First-principles data

Q: What does DFT-r2SCAN give for CsGdTe2 (#194)?
A: The max. atomic spin moment ms is 6.784 μB.

Q: What does DFT-PBEsol give for KMnF3 (I4/mcm) (+1.5% uniaxial strain along [001]) (remark: not the ground state)?
A: The max. atomic spin moment ms is 4.563 μB, the MCA energy (positive for easy-axis anisotropy) is -0.002 meV per atom, the magneto-crystalline anisotropy energy (MAE) per volume (positive values favour an easy axis) is -0.020 MJ/m³, the orbital moment of the most magnetic element is 0.000 μB, the E(ε) − E(0) is 0.752 meV per atom and the longitudinal stress in uniaxial tension (+) or compression (−) is 1.282 GPa.
Experimentally, KMnF3 (Pnma) has an ordered moment of 4.8 μB (for Mn, give or take 0.2, at 10 K, by neutron diffraction, on a powder).

Task: estimate the MVS result for BaCaRuAlO6 (#216) (remark: not the ground state).
Answer: max. atomic spin moment ms 2.006 μB

Task: estimate the DFT (LDA) result for CsCrSb2S7 (#5).
Answer: max. atomic spin moment ms 2.915 μB

Q: What does DFT-HSE06 give for BaLaFe4O7 (#82)?
A: The max. atomic spin moment ms is 3.786 μB.

Task: estimate the WC result for Zr2TaMn3 (P4/mmm) (remark: doubtful).
Answer: max. atomic spin moment ms 0.509 μB

Q: What does MN12-SX give for HfCrRuAl (#216) (↑↑↓↓ spin order)?
A: The max. atomic spin moment ms is 3.179 μB.

Task: estimate the DFT-HSE06 result for rhombohedral chromium sesquiselenide.
Answer: max. atomic spin moment ms 3.233 μB
Experimentally, Cr2Se3 (R-3) has an ordered moment of 2.6 μB (for Cr, 6.5 K, quoted from the magnetic structure study of Adachi et al.).

Q: What does r2SCAN+rVV10 give for SnZrVS6 (#156)?
A: The max. atomic spin moment ms is 1.375 μB.

Task: estimate the DFT-PBEsol result for Na3Mn2SbO6 (#12).
Answer: max. atomic spin moment ms 4.380 μB

Task: estimate the DFT-HSE06 result for U2CoS5 (C2/c) (+1.5% biaxial strain in the (001) plane).
Answer: max. atomic spin moment ms 1.896 μB, E(ε) − E(0) 2.960 meV per atom and direction-averaged in-plane stress σip (positive for tension) 1.572 GPa

Task: estimate the WC result for Sr2LuFeO6 (#225) (under biaxial strain of +2% in the (001) plane) (remark: not the ground state).
Answer: max. atomic spin moment ms 2.388 μB

Q: What does mBEEF give for AcCuTeO6 (#149)?
A: The max. atomic spin moment ms is 0.978 μB.

Q: What does DSH give for GdAgOSe (#129) (lattice fixed to that of LaAgOSe)?
A: The max. atomic spin moment ms is 6.936 μB.

Task: estimate the DFT-HSE06 result for Mn2IrO4 (#74) (Imma ordered phase, 46% dissimilar pairs) (remark: not the ground state).
Answer: max. atomic spin moment ms 4.412 μB

Q: What does DFT-HSE06 give for PbBi3Fe3TiO12 (#146)?
A: The max. atomic spin moment ms is 4.148 μB.

Q: What does PBEsol+SOC give for B19 TiAu (#51) (remark: doubtful: the result may owe much to the strain of another method's geometry)?
A: The max. atomic spin moment ms is 0.660 μB.
Experiment gives it an ordered moment of 0.15 μB (for Ti, at 2 K, by neutron diffraction, on a polycrystal).

Q: What does DFT-HSE06 give for FeIr2Al3 (#123)?
A: The max. atomic spin moment ms is 0.076 μB.

Q: What does LC-ωPBE give for PbVS3 (#36) (FM ordering)?
A: The max. atomic spin moment ms is 1.088 μB.

Q: What does DFT-HSE06 give for Mo3InO9 (P6mm) (+3.6% uniaxial strain along [0001])?
A: The max. atomic spin moment ms is 0.357 μB.

Task: estimate the DFT-r2SCAN result for stibivanite-2M (Sb2VO5) (FM ordering).
Answer: max. atomic spin moment ms 1.039 μB

Task: estimate the DFT-PBEsol result for LaMoO4 (#141).
Answer: max. atomic spin moment ms 0.367 μB

Q: What does revTPSS give for Cs2IrCl4IBr (#107) (remark: doubtful: the smearing may have much effect on the result)?
A: The max. atomic spin moment ms is 0.616 μB.

Q: What does PBEsol+U give for caesium manganese bromide (#194) (remark: not the ground state)?
A: The max. atomic spin moment ms is 4.639 μB.
As measured, it has an ordered moment of 3.5 μB (CsNiCl3 type, for Mn, 4.5 K).